Calculated properties

At the PBEsol ΔSCF, scaled to measurement level, Ca6HfO8 (No. 225) shows an estimated E_abs (Ce³⁺, lowest 4f→5d) of 2.60 eV.